Within PBEsol+DMFT, NbZr2CN2 (I4/mmm, #139) is found to have a largest local d moment surviving at long times in the paramagnet of 0.103 μB and a largest equal-time local magnetic moment of any d shell of 1.644 μB.
NbTaTl4Rb2Se8 (P-42m, #111) was studied in r2SCAN, where its enthalpy of formation equals -0.93 eV atom⁻¹.
In4Pt16CeLa3 (P-43m, #215) was studied in HSE06 (remark: doubtful: it includes the strain energy of another functional's geometry), where its enthalpy of formation equals -0.97 eV atom⁻¹.
CaAgCu2Ni2 (Imm2) was studied in SevenNet-0 (machine-learned potential), where its Debye characteristic temperature from elastic data equals 305.6 K.
AlCuIrZr (F-43m, #216) was studied in r2SCAN, where its DOS within ~0.4 eV of EF equals 0.585 states/eV per atom.
Pt2PdTi3Ge2Si (Amm2, #38) was studied in HSE06 (remark: doubtful: it includes the strain energy of another functional's geometry), where its ΔE_mix vs. P-62m Ti3Pd3Ge2Si and P-62m Ti3Pt3Ge2Si equals -4.698 meV per atom.
Zn3CdS3Se (P3m1, #156) was studied in HSE06, where its calculated widest gap in the density of states around EF equals 2.490 eV and its calculated gap between the highest occupied and lowest unoccupied levels equals 2.490 eV.
Within r2SCAN, a Zn2Sc(11-20) slab (P6/mmm, #191) (t_film = 4.3 Å) is found to have an average nearest-neighbor distance of 2.656 angstrom, a film thickness measured between the outermost atomic centers of 2.351 angstrom and a shortest interatomic distance of 2.575 angstrom.
an In6Ti5Hf(001) slab (Immm, #71) (t_film = 12.6 Å) was studied in r2SCAN, where its DOS within ~0.2 eV of EF equals 0.911 states/eV per atom.
TiMnFeAl (F-43m) was studied in r2SCAN (remark: doubtful), where its total magnetic moment per atom equals 0.94 Bohr magnetons per atom.
A two-dimensional crystal of Sn3TaS6Se2 (Pm, #6) (1L nanosheet) was studied in r2SCAN-L (remark: doubtful: it includes the strain energy of another functional's geometry), where its enthalpy of formation equals -0.59 eV atom⁻¹.
Within r2SCAN+D3(BJ), a neutral missing Al atom (next to 1 Ga and 3 Te) in AlGa3TeSe3 (P3m1, #156) (64-atom supercell) (remark: doubtful: the moment doesn't fit the electron count, so bands are partly filled on this k-mesh) is found to have a net spin magnetic moment per cell of 0.556 μB and a maximum local spin moment of 0.109 μB.
Within HSE06, Al3Ni2Mn (P4/mmm, #123) is found to have a calculated VBM–CBM gap of 0.00 eV.
The (100) surface of Na3CoO2 (P42/mnm) (4.6 Å film) was studied in PBEsol, where its IP equals 2.19 eV.
A neutral missing Se atom (site 1 of 4) in Sb6S2Se4Te3 (P1, #1) (30-site supercell, all Δμ = 0 relative to the elemental phases) was studied in HSE06+D3(BJ) (remark: doubtful: it includes the strain energy of another functional's geometry), where its defect formation enthalpy ΔHf equals 1.48 eV.
Within PBEsol, a (110) slab of ZnHgS2 (thickness ≈ 8 Å, indices referred to the ordered cell) is found to have an IP of 5.85 eV.
Within vdW-DF-cx, the (11-20) surface of La2Zr3Zn2 (R3m) (7.6 Å film) is found to have a DOS within ~0.2 eV of EF of 1.212 states/eV per atom.
The (10-10) surface of NiAs-type BaO (P63/mmc) (13.0 Å film) was studied in BLYP, where its IP equals 0.85 eV. In the lab, BaO (Fm-3m) shows an ionisation energy of 5 eV (photoemission threshold).
Neutral interstitial In in In4NiPd (Fmmm, #69) (24-atom supercell) was studied in r2SCAN, where its largest displacement magnitude among host-lattice atoms equals 2.292 angstrom.
Within rMS-RPBEl, Sc5Sb4S (Immm, #71) is found to have a DOS within ~0.4 eV of EF of 0.278 states/eV per atom.
A neutral Zn vacancy (site 1 of 3) in Ca2MgZn4Al3 (P-4m2) (30-atom cell, from the pure elements) was studied in BEEF-vdW (remark: doubtful: it includes the strain energy of another functional's geometry), where its defect formation enthalpy ΔHf equals 0.60 eV.
Within HISS, a (100) film of SrTeO4 (about 8 Å thick) is found to have a calculated Eg^dir of 3.795 eV.
Within EAM (force field), D024 ZrPt3 (P63/mmc) is found to have a mean atomic volume of 17.5 Å³/atom. Experimentally, ZrPt3 (Pm-3m) has a volume of 15.88 Å³/atom (diffraction).
Within DD-r2SCANH, Mg2STe (P3m1, #156) is found to have a calculated VBM–CBM gap of 3.12 eV.
Within LDA, a ZnHg2CdS4(100) slab (I-42m, #121) (t_film = 14.3 Å) (remark: doubtful: it includes the strain energy of another functional's geometry) is found to have a surface energy σ of 0.84 J/m2.
an AgYOSe(11-20) slab (R-3m, #166) (t_film = 3.9 Å) was studied in r2SCAN, where its calculated VBM–CBM gap equals 1.65 eV.
The (110) surface of HgSe (mercury(II) selenide) (Pmn2_1, #31) (t_film = 7.8 Å) was studied in HSE06, where its calculated Eg^dir equals 1.517 eV. Experimentally, bulk HgSe (F-43m) has a band gap of 0.0 eV (zero-gap material).
Within LDA, a Ga2CoRu(110) slab (Fm-3m, #225) (t_film = 6.2 Å) (remark: doubtful) is found to have a surface energy σ of 2.05 J/m2.
Within r2SCAN, Mo3TiN4 (P6_3/mmc, #194) is found to have a DOS within ~0.4 eV of EF of 0.446 states/eV per atom.
Ba3Mg2Al7 (C2/m) was studied in MS-B86bl, where its DOS within ~0.4 eV of EF equals 0.431 states/eV per atom.
GaMgAs (C2, #5) was studied in MACE-MPA-0 (machine-learned potential) (remark: doubtful), where its lowest zone-centre optic mode frequency (negative when imaginary) equals 36.39 1/cm.
Within MACE-MPA-0 (machine-learned potential), Cr2Mo4WTiC8 (Fmm2, #42) is found to have an incompressibility of 337 GPa.